Simulation summary

## CaPb2F6 (P-3m1)
HSE06 results
calculated band gap: 5.95 eV

## TlTiSbO6 (P312)
HSE06 results
calculated least direct gap: 3.21 eV

## BiAl2Te2 (P-3m1)
r2SCAN+D4 results
volume: 33.4 Å³ per atom

## SrAu (Fm-3m)
r2SCAN results
formation energy: -0.71 eV per atom

## PbTiO3 (P4mm)
LDA results
density: 8.35 g/cm³
observed: density = 7.72 g/cm³ (ceramic)

## BiSbSe2S (R3m)
r2SCAN+rVV10 results
density: 6.38 g/cm³
energy above competing phases: 18 meV/atom
cohesive energy: 3.12 eV/atom

## CsMnAs (P4/nmm)
r2SCAN+rVV10 results
largest atomic moment: 4.09 μB
magnetisation: 0.00 T
lead of parallel spins over the best other order: -340 meV per magnetic atom
observed: ordered moment = 4.07 μB (powder, for Mn, 10 K, neutron diffraction)

## LiMoN2 (R-3m)
r2SCAN results
density: 5.65 g/cm³
cohesive energy: 4.78 eV/atom
states at Fermi level: 0.53 per eV per atom